Computed values

At the PET-OMat-S (machine-learned potential) level, CoNi in R-3m shows a relative energy E_rel (reference: P2/m structure) of 6.36 meV atom⁻¹. According to PBE, HfSiC2 in P3m1 (remark: doubtful) has an orientationally averaged effective hole mass (harmonic average) of 3.017 m_0. According to LDA, MgCd2Te3 in P3m1 has a computed bandgap energy of 1.05 eV. At the PBEsol level, B20 NiSi in P213 (+1.2% biaxial strain in the (001) plane) shows a ρ_calc of 6.414 g/cm3, an average nearest-neighbor distance of 2.348 Å, a shortest Ni–neighbor distance in the first coordination shell of 2.348 Å, a maximum first-shell Ni–neighbour separation r_max of 2.440 Å and a strain perpendicular to the (001) plane of -1.672 %. Measurements on unstrained NiSi (Pnma) find a density of 5.93 g/cm³. At the PET-OMAD-S (machine-learned potential) level, NiAs2 in C2/c shows a cell volume per atom of 17.1 Å³ per atom. Experiment gives NiAs2 (Pnnm) a volume of 16.29 Å³/atom (diffraction). According to PBEsol, IrCu5 in C2/m has a mean density of states in a window of roughly ±0.2 eV centred on EF of 0.576 states/eV per atom. At the PBE0@PBE level, MgZnAl4O8 in F-43m (biaxial ε∥ = +0.75%, (001) plane) shows a computed bandgap energy of 6.82 eV. At the PBEsol level, Bi2TeO6 in R-3 (remark: doubtful) shows an orientationally averaged effective hole mass (harmonic average) of 5.234 m_0.